Simulation summary

MACE-MPA-0 (machine-learned potential) run on trigonal Mg2 S3 Se1 Zn2 in #156, biaxially strained by +1.6% in the (10-10) plane finished: strain energy per atom = 3.495 meV per atom, mean in-plane stress σ_∥ (positive = tensile) = 1.524 GPa
PBE+D3(BJ) run on monoclinic SbBr3 (antimony tribromide) in #12 finished: V/N = 34 Å^3/atom; vs measured: SbBr3 (P212121): volume = 34.39 Å³/atom (diffraction)
PBE run on AlBN2 in P3m1, at 4 GPa finished: V/N = 8 Å^3/atom
r²SCAN run on InFeO3 in Pm-3m finished: density of states within about 0.2 eV of the Fermi energy = 0.436 states/eV per atom, spin polarisation in the vicinity of the Fermi level = -28.92 %, largest on-site spin moment = 3.203 μ_B
WC run on tetragonal Ba1 Nb2 O6 Sr1 in #123 finished: density of states within about 0.2 eV of the Fermi energy = 0.257 states/eV per atom
PBE0 run on Cs2YAsSe in P-6m2, -1% biaxial strain in the (0001) plane (remark: doubtful: the step to a band edge, which was taken from another method's bands, may not hold here) finished: calculated lowest direct bandgap = 1.216 eV
SevenNet-l3i5 (machine-learned potential) run on monoclinic Ge3 N8 Si3 in #6, ε_biax = -1.5% in the (100) plane, all other strains zero finished: strain energy per atom = 7.611 meV per atom, mean in-plane stress σ_∥ (positive = tensile) = -7.176 GPa
PBEsol run on monoclinic Cl1 Li1 O3 in #11 (remark: doubtful) finished: m_e* = 3.45 m0
PBEsol run on NbWTi2O8 in P2/m, -2% biaxial strain in the (010) plane finished: cell parameter a = 4.657 angstrom, cell parameter along the b axis = 2.946 angstrom, length of lattice vector c = 9.319 angstrom, ρ_calc = 6.504 g cm⁻³, mean nearest-neighbor separation = 1.948 angstrom, smallest first-neighbour distance of oxygen = 1.937 angstrom
PBE run on monoclinic Br1 Cs1 Ge1 I2 in #5 finished: V/N = 41 Å^3/atom
PBE0 run on tetragonal Rb2PdCl4 (rubidium tetrachloropalladate) in #123 finished: calculated lowest direct bandgap = 3.915 eV
PW91 run on orthorhombic As2 Cu3 I2 Ta1 in #35 finished: hole effective mass (harmonic mean over directions) = 0.501 m0